crystal & symmetry & system & method & remark & result & experiment \\
\hline
MgZn2-type GdOs$_{2}$ & - & neutral V$_{Gd}$ defect, simulation box of 36 atoms & PBEsol & - & average outward displacement of the defect's nearest neighbors -0.034 Å; displacement d$_{max}$ of the most displaced host atom 0.297 Å & - \\
MgHg$_{2}$Se$_{3}$ & Imm2, no. 44 & (100)-oriented surface, 8.6-Å-thick slab & r²SCAN+SOC & doubtful: it includes the strain energy of another functional's geometry & surface energy σ 0.29 J/m2 & - \\
Ba$_{2}$Zn$_{4}$InGe$_{3}$ & P$\bar{4}$m2, no. 115 & neutral N$_{i}$ defect, simulation box of 30 atoms & r2SCAN & - & near-Fermi-level density of states (DOS, window half-width ≈ 0.4 eV) 0.292 states/eV per atom & - \\
Ta$_{5}$Al$_{3}$ & Fmmm, no. 69 & neutral B$_{i}$ defect, 32-atom supercell, Al-rich conditions & r2SCAN & - & E$_{f}$ 0.24 eV & - \\
Zr12C6As2PSe3 & P-62m & - & HSE06 & - & theoretical electronic band gap 0.00 eV & - \\
SrCo$_{2}$Ga$_{3}$ & Cmcm, no. 63 & Fe$_{Co}$ defect, 1-in-8 replacement & r2SCAN & doubtful: the cells may be in different spin or electronic states, so their differences needn't come from the stated change & a-axis length 10.24 Å; b lattice parameter 8.147 Å; c-axis length 4.986 Å; average bond length at the dopant site (8 nearest neighbors) 2.507 Å; lattice volume change on a per-atom basis 3.282 % & - \\
Ba$_{2}$ThCu$_{2}$Se$_{5}$ & C2/m, no. 12 & (010)-oriented surface, 6.3-Å-thick slab & HSE06 & - & conduction band minimum below the vacuum level 3.25 eV & - \\
La$_{3}$IrPd$_{2}$Sn$_{3}$ & P$\bar{6}$2m, no. 189 & (10$\bar{1}$0)-oriented surface, 13.1-Å-thick slab & HSE06 & - & near-Fermi-level density of states (DOS, window half-width ≈ 0.2 eV) 0.314 states/eV per atom & - \\
Ag$_{2}$H$_{2}$F$_{5}$ & Immm, no. 71 & (100)-oriented surface, 3.5-Å-thick slab & r2SCAN & - & separation of the film's two opposite outermost atomic planes 4.698 Å; separation of the closest pair of atoms 0.955 Å & - \\
La$_{6}$InSn$_{2}$ & P$\bar{6}$2m, no. 189 & - & PET-OMat-S (machine-learned potential) & - & C44 20.35 GPa; polycrystalline Poisson's ratio ν (Hill average) 0.359; isotropic aggregate V$_{P}$ 2.874 km/s; polycrystalline shear wave velocity 1.349 km/s; Debye temperature derived from elastic moduli 139.6 K & - \\
Nb$_{5}$WMo$_{4}$ & P4/mmm, no. 123 & (101)-oriented surface, 9.4-Å-thick slab & rev-vdW-DF2 & doubtful: the cells may differ in a second way, such as a distortion that only some of them made, so their differences needn't come from the stated change & work function 4.12 eV & - \\
Cd$_{3}$Zn$_{2}$S$_{4}$Te & Imm2, no. 44 & neutral Zn$_{Cd}$ defect (site 1 of 3), vs. pure elements, 30 atoms/cell & r2SCAN & - & E$_{f}$ -0.18 eV & - \\
LaPdHg & P$\bar{6}$2m, no. 189 & - & SCAN+rVV10 & - & near-Fermi-level density of states (DOS, window half-width ≈ 0.2 eV) 0.677 states/eV per atom & - \\
Ta$_{2}$Nb$_{5}$N$_{7}$ & P$\bar{6}$m2, no. 187 & - & optB88-vdW & - & theoretical occupied-unoccupied gap 0.000 eV & - \\
ScPt & - & slab model of the (110) surface, with a thickness of about 14 Å & HSE06 & - & work function 3.63 eV & - \\
Mg$_{3}$Rh$_{2}$Zn$_{4}$ & C2/m, no. 12 & - & SevenNet-l3i5 (machine-learned potential) & - & ΔH$_{f}$ -0.36 eV/atom & - \\
Ta4CoSi & I422 & - & PBEsol & - & softest optical mode frequency at q = 0 (negative if unstable) 90.53 cm^-1 & - \\
CaCo$_{2}$Sb$_{2}$ & I4/mmm, no. 139 & (100)-oriented surface, 8.5-Å-thick slab & PBEsol & - & surface energy σ 1.02 J/m2 & - \\
CaCu2As2 & P4/nmm & - & SevenNet-0 (machine-learned potential) & - & B$_{0}$ 83 GPa & - \\
Ca$_{2}$ZnN$_{2}$ & I4/mmm, no. 139 & Cu$_{Zn}$ defect, 1-in-5 replacement & mBJ & - & theoretical largest energy gap near the Fermi level 1.523 eV; theoretical occupied-unoccupied gap 0.000 eV & undoped Ca2ZnN2 (crystalline Ca2ZnN2, I4/mmm): band gap 1.6 eV (powder) \\
CrMoPt$_{2}$Ni$_{12}$ & Cmmm, no. 65 & - & r2SCAN & - & mean interatomic distance between molybdenum and its 12 nearest neighbouring atoms 2.561 Å & - \\
NaMnSi2O6 & C2/c & Sn substituting for Mn, 1 in 4 & HSE06 & - & a-axis length 9.687 Å; b lattice parameter 8.827 Å; c-axis length 5.369 Å; average bond length at the dopant site (6 nearest neighbors) 2.058 Å; lattice volume change on a per-atom basis 3.353 % & - \\
Li$_{2}$SOH$_{2}$ & Pmn2$_{1}$, no. 31 & - & HSE06 & - & crystal density 1.600 g/cm3; nearest-neighbor distance averaged over all atoms 1.433 Å; a-axis length 5.507 Å; b lattice parameter 4.703 Å; c-axis length 5.125 Å; average O nearest-neighbor distance 0.968 Å & - \\
Hg$_{3}$ZnTe$_{4}$ & R3m, no. 160 & (11$\bar{2}$0)-oriented surface, 4.5-Å-thick slab & HSE06 & - & E$_{vac}$ − E$_{VBM}$ 5.56 eV & - \\